PBEsol run on Ba2TiSnO6 (space group P4/mmm), +0.8% biaxial strain in the (100) plane finished: strain-induced change in total energy = 1.549 meV/atom, mean in-plane normal stress in the tension-positive convention = 2.519 GPa
RPBE run on Ga2BP2Sb (space group P3m1, #156) finished: volume = 21.2 Å³/atom
MS2 run on CSi2 (space group C2/m) finished: density of electronic states g(E) within roughly 0.2 eV on either side of the Fermi level = 0.176 states/eV per atom
PBEsol run on Sr2TiZrO6 (space group P4/mmm, #123), under an applied pressure of 1.5 GPa finished: relative change in volume ΔV/V_0 = -0.851 %
r²SCAN+D3(BJ) run on Sb2SeTe2 (space group R3m, #160), uniaxial [11-20] strain of +1% (remark: doubtful: the k-points may have missed a band edge, or a crossing of bands) finished: calculated energy band gap = 0.53 eV; vs measured: unstrained Sb2SeTe2 (alloy, R-3m): band gap 0.24 eV (300 K, infrared transmission)
non-SCC DFTB+LJ (tight binding) run on hexagonal BN, uniaxial [1-100] strain of -0.8% finished: calculated energy band gap = 3.41 eV; vs measured: unstrained BN (hexagonal, P63/mmc): band gap 5.8 eV (298 K)
rev-vdW-DF2 run on MgGeO2 (space group P4mm, #99), fixed MgSnO2 cell finished: calculated minimum direct band gap = 2.405 eV
PBEsol run on alpha-LiH2N, under an applied pressure of 6 GPa (remark: doubtful) finished: Δn (n_e − n_o) = 0.036
LDA run on ordered InP0.5As0.5 (space group P-4m2, #115) finished: volume = 26.2 Å³/atom
HSE06@PBE run on ordered Hf0.5Zr0.5O2 (space group Pc, #7), biaxially strained by +1% in the (010) plane, cell otherwise fixed finished: calculated minimum direct band gap = 5.771 eV
GFN1-xTB (tight binding) run on Ga2Al5As7 (space group C2), -3% biaxial strain in the (100) plane finished: volume = 21.7 Å³/atom
PBE run on CuAu-ordered Ga0.5Al0.5N finished: a-axis length = 3.168 Å, unit-cell edge length c = 4.463 Å, theoretical density = 4.624 g/cm^3, nearest-neighbor distance averaged over all atoms = 1.923 Å
r²SCAN run on PNb2VO10 (space group Pm) finished: volume = 13.6 Å³/atom
HSE06@PBE run on WO3 (space group Pm-3m, #221), -0.75% isotropic strain within the (001) plane finished: calculated energy band gap = 2.19 eV; vs measured: unstrained WO3 (phase not stated): band gap 2.8 eV (orthorhombic)
PBEsol run on Hf3Zr2O10 (space group R-3m), at 16 GPa finished: a-axis length = 3.500 Å, unit-cell edge length c = 42.86 Å, theoretical density = 9.620 g/cm^3, nearest-neighbor distance averaged over all atoms = 2.136 Å, minimum first-shell coordination distance d_min of O = 2.128 Å, longest O bond length in the first coordination shell = 2.161 Å
r²SCAN+D3(BJ) run on spinel MgIn2Se4 finished: calculated energy band gap = 1.51 eV